Simulation summary

Crystal & Symmetry & System & Theory & Remark & Result & experimental value \\
\hline
MgO & P3m1, trigonal & +3.6% shear deformation between [1-100] and [11-20] & r2SCAN & without LO-TO splitting & top zone-centre optical mode 684 cm^-1 & unstrained MgO (rocksalt, Fm-3m): highest zone-centre phonon 396 cm⁻¹ (single crystal, 300 K, infrared spectroscopic ellipsometry) \\
SnPtS3Se & Cm & +2% uniaxial strain along [001] & r2SCAN+D3(BJ) & - & average volume per atom 22.3 Å^3/atom & - \\